[DFT (PBEsol)] monoclinic Ti2NbCo3 in C2/c, vanadium atom occupying a niobium lattice site, sublattice concentration 1/4: electronic DOS in a window of about ±0.4 eV centered on the Fermi energy = 0.830 states/eV per atom
[DFT (PBEsol)] hexagonal Hf5MoN6 in P-6m2, neutral hafnium vacancy (site 3 of 3), 48-atom simulation cell, with respect to the elemental phases: formation energy E_f = 2.2 eV
[DFT-LDA] trigonal CaYNi2As2 in P-3m1: electronic DOS in a window of about ±0.4 eV centered on the Fermi energy = 0.560 states/eV per atom
[HISS] trigonal NaIrS2 in P-3m1, (11-20) surface plane, t_film = 9.1 Å (remark: doubtful: it includes the strain energy of another functional's geometry): γ_surf = 1.4 J m-2
[r2SCAN meta-GGA] tetragonal Hf4NiSn in P4/mcc, germanium atom occupying a tin lattice site, sublattice concentration 1/4: unit cell dimension a = 6.610 Å, lattice parameter c = 5.422 Å, mean dopant-site bond length (CN = 10) = 2.863 Å, lattice volume change on a per-atom basis = -1.931 %
[SevenNet-0+D3(BJ) (machine-learned potential)] monoclinic As2OSe2 in C2/m: highest Γ-point phonon frequency of the simulation cell = 596.5 cm-1
[DFT (PBEsol)] monoclinic RbKFe2Se4 in C2, antimony atom occupying a selenium lattice site (5-fold site), sublattice concentration 1/16 (remark: doubtful): ΔE_sub = 1.8 eV
[mBEEF] CrAl7 in Fm-3m, neutral Al-on-Cr antisite, 32-atom cell, Al-rich (remark: doubtful): formation energy E_f = 0.0 eV
[PET-MAD-S 1.6 (machine-learned potential)] orthorhombic TlO4Br in Pnma, (001) surface plane, t_film = 11.4 Å: γ_surf = 0.1 J m-2
[BEEF-vdW] orthorhombic Ti6AuGa5 in Immm: electronic DOS in a window of about ±0.4 eV centered on the Fermi energy = 0.868 states/eV per atom
[r2SCAN meta-GGA] monoclinic In5Sn6 in C2/m: minimum optical phonon frequency ω_min at the Γ point (imaginary modes negative) = 26.85 cm-1
[DFT (PBEsol)] Mn3FePt2Ni6 in Pmm2, Ag substituting for Mn (next to 1 Fe, 8 Ni and 3 Pt), 1 in 6: electronic DOS in a window of about ±0.4 eV centered on the Fermi energy = 1.121 states/eV per atom, spin polarization ratio near the Fermi energy = 7.39 %, total spin magnetic moment of the cell = 28.71 μ_B, maximum atom-resolved spin moment = 3.253 μ_B
[r2SCAN meta-GGA] hexagonal Ba2SrAu6 in P6/mmm, (10-10) surface plane, t_film = 14.3 Å: work function φ = 3.2 eV
[r2SCAN meta-GGA] MgLa2SiO6 in R-3, Cu substituting for Mg, 1 in 7 (remark: doubtful: the run may have ended in a false, metastable or unconverged electronic or spin state): ΔE_sub = 5.6 eV
[r2SCAN meta-GGA] cubic Li3Tl in Fm-3m, neutral lithium vacancy (next to 4 Li and 4 Tl), Li-rich limit, 32-atom supercell: formation energy E_f = 1.0 eV
[r2SCAN+SOC] tetragonal TaPt in P4/nmm, neutral tantalum vacancy, Pt-rich limit, 32-atom supercell (remark: doubtful: it includes the strain energy of another functional's geometry): formation energy E_f = 2.5 eV
[HSEsol] Rb2PdI6 in Fm-3m, (111) surface, 19.1 Å film: IP = 6.1 eV
[r2SCAN+rVV10] monoclinic LaScPd10Ge4 in C2/m: electronic DOS in a window of about ±0.4 eV centered on the Fermi energy = 0.443 states/eV per atom
[DFT (PBEsol)] tetragonal ordered In0.6Al0.4Sb in I-4m2, (100) surface plane, t_film = 9.0 Å: electron affinity (EA) = 4.0 eV
[r2SCAN meta-GGA] tetragonal Ca2Cu3AlGe4 in P-4m2, neutral copper on the germanium site (site 1 of 3), periodic cell with 30 atoms: largest displacement of a host atom = 0.134 Å
[rMGGAC] zincblende beryllium monoxide: theoretical direct band gap = 8.900 eV [experiment: BeO (wurtzite, P63mc): band gap = 10.6 eV]
[HSE06 hybrid DFT] Zn4SSe3 in Amm2, Cd substituting for Zn (next to 4 Se), 1 in 16: theoretical maximum gap around the Fermi energy = 2.374 eV, theoretical E_LUMO − E_HOMO = 2.374 eV
[r2SCAN+SOC] orthorhombic MoPt2 in Cmcm, tungsten atom occupying a molybdenum lattice site, sublattice concentration 1/12 (remark: doubtful: it includes the strain energy of another functional's geometry): ΔE_sub = 0.1 eV
[PBEsol+DMFT] B2 nickel monoaluminide in Pm-3m, vanadium atom occupying a nickel lattice site, sublattice concentration 1/16: long-time d-shell moment in the paramagnet (maximum over sites) = 1.905 μ_B, largest instantaneous d-shell magnetic moment = 2.582 μ_B
[MS-PBEl] monoclinic PtSn2 in P2_1/c (remark: doubtful: it includes the strain energy of another functional's geometry): E_f = -0.5 eV/atom
[r2SCAN meta-GGA] Mn4AlGe in Pmc21, Sn substituting for Al, 1 in 4 (remark: doubtful: the result may have an error that comes from the set-up or the analysis): mean dopant-site bond length (CN = 12) = 2.802 Å
[rev-vdW-DF2] monoclinic ordered Ga0.7Al0.3 in C2/m, (100) surface plane, t_film = 22.2 Å (remark: doubtful: it includes the strain energy of another functional's geometry): γ_surf = 0.8 J m-2
[r2SCAN+D3(BJ)-ATM] orthorhombic Au5Cu in Cmmm, (100) surface plane, t_film = 9.8 Å: γ_surf = 1.4 J m-2
[HSE06 hybrid DFT] Zr4Co3NiBi4 in P-43m: electronic DOS in a window of about ±0.4 eV centered on the Fermi energy = 0.256 states/eV per atom, excess enthalpy over a mechanical mixture of F-43m ZrNiBi and F-43m ZrCoBi = 1.700 meV/atom
[PET-OMAD-S (machine-learned potential)] tetragonal Zr2NbCN2 in I4/mmm, (001) surface plane, t_film = 13.7 Å: γ_surf = 1.0 J m-2
[MS-B86bl] monoclinic Zr8CN2 in C2/m, (010) surface plane, t_film = 3.8 Å: electronic DOS in a window of about ±0.2 eV centered on the Fermi energy = 1.306 states/eV per atom
[DFT (PBEsol)] cubic HfNbMnCo in F-43m: unit cell dimension a = 6.143 Å